Ta in Im-3m / PW91 / volume 18.3 Å³ per atom [observed: volume = 18.01 Å³/atom (diffraction)]
Sc6AlInN8 in Pm / PET-OMat-S+D3(BJ) (machine-learned potential) / volume 11.1 Å³ per atom
Mn2SeSO8 in Amm2 / GGA-PBE / volume 13.2 Å³ per atom
AgIn in P3m1 / GGA-PBEsol / volume 20.4 Å³ per atom